Calculated properties

1. PtAu [P4/mmm, #123]: RPBE (remark: doubtful) density of states within about 0.4 eV of the Fermi level 0.765 states/eV per atom
2. Au4Ag [C2/m], (001) surface, 12.3 Å film: EAM (force field) surface energy 1.28 J/m²
3. 4H-tin(IV) sulfide, sheet, 2-layer slab: HSEsol calculated smallest direct gap 2.440 eV [experiment: bulk SnS2 (CdI2 type, P-3m1): smallest direct gap 2.88 eV (single crystal, forbidden direct transitions, optical absorption)]
4. ordered W0.5Mo0.5Se2 [Pmma, #51], sheet, 4-layer slab: PBE0@PBE electron affinity 3.37 eV
5. FeB-type zirconium monosilicide: PBE energy of formation -0.95 eV per atom [experiment: formation enthalpy -37 kcal/mol (FeB type, 298 K)]
6. LaPd2As2 [I4/mmm], (100) surface, 6.4 Å film: RPBE (remark: doubtful: it includes the strain energy of another functional's geometry) surface energy 0.81 J/m²
7. Sb2Se2Te, neutral point defect Sb_{Se} in a sheet, simulation box of 35 atoms: PBEsol height between the outermost atoms 7.544 Å, mean outward shift of the defect site's first shell of neighbours -0.095 Å, largest shift of a host atom 0.127 Å
8. InGaAl2S6(0 1 0) [Cm, #8], 7.4 Å thick layer: PBEsol electron affinity 4.70 eV
9. BiSbSeTe2 [P21/m, #11], sheet, 1 ML: r²SCAN+rVV10 hole mass (harmonic mean over directions) 0.671 m_e
10. CaMgSiCO6 [R3, #146]: MACE-MPA-0 (machine-learned potential) elastic Debye temperature 489.2 K
11. LaLuO3 [P3m1], (11-20) surface, 7.5 Å film: PBE ionization potential 4.17 eV
12. zinc difluoride (ZnF2), (001) film, thickness: approx. 8 Å: PBEsol calculated smallest direct gap 3.565 eV
13. WMoS2Se2 [P3m1, #156], neutral point defect V_{W}, 24-site supercell, all Δμ = 0 relative to the elemental phases: PBE+D3(BJ) defect formation energy 5.16 eV
14. rock-salt lanthanum monoselenide(1 1 0) [Fm-3m, #225], 6.4 Å thick layer: PBEsol density of states within about 0.2 eV of the Fermi level 0.550 states/eV per atom
15. platinum(IV) sulfide (PtS2) [P-3m1, #164], at a (0001) biaxial strain of -0.8%: HSE06 calculated widest gap near the Fermi level 0.752 eV, calculated gap between filled and empty levels 0.752 eV [experiment: unstrained PtS2 (P-3m1): band gap 0.95 eV]
16. ordered In0.75Ga0.25N [Pm-3m, #221]: r²SCAN+D4 (remark: doubtful: it includes the strain energy of another functional's geometry) energy of mixing from GaN and InN in the Fm-3m structure 90.28 meV/atom
17. ordered In0.5Ga0.5Se, sheet: HSE06 calculated widest gap near the Fermi level 2.177 eV, calculated gap between filled and empty levels 2.177 eV
18. ordered AlSe0.75S0.25 [P3m1, #156], point defect Fe_{Al} (site 2 of 4), 1 out of 16: PBE+D3(BJ) (remark: doubtful) net spin moment of the cell 3 μB
19. Cd6S5Te [P3m1, #156], point defect Li_{Cd} (site 4 of 6), 16.7% Li substitution: r²SCAN+D3(BJ) (remark: doubtful: the moment doesn't fit the electron count, so bands are partly filled on this k-mesh) calculated widest gap near the Fermi level 1.199 eV, calculated gap between filled and empty levels 0.000 eV
20. tetragonal rutile stannic oxide: r2SCAN calculated band gap 1.29 eV [experiment: band gap 3.6 eV (300 K, optical)]
21. TiSnS4(1 1 0) [Imma, #74], 7.6 Å thick layer: LDA (remark: doubtful: it includes the strain energy of another functional's geometry) surface energy 0.46 J/m²
22. aluminium niobate (AlNbO4) [Pbcn, #60], (0 1 0) slab, 16.9 Å thick layer: HSE06 calculated smallest direct gap 4.217 eV
23. AgIn, (100) film, ~7 Å thick, indexed on the ordered crystal's axes, outermost In replaced by Al: LDA work function 4.48 eV
24. AgAl5 [C2/m], (100) surface, 14.1 Å film: PBE work function 4.01 eV